1. orthorhombic lithium magnesium nitride, neutral Mg vacancy defect (Vac_Mg), 24-atom cell: PBEsol+D3(BJ) calculated largest gap near E_F 2.164 eV, calculated gap between the highest occupied and lowest unoccupied levels 0.000 eV [experiment: undoped LiMgN (alloy, Fm-3m): band gap = 3.3 eV]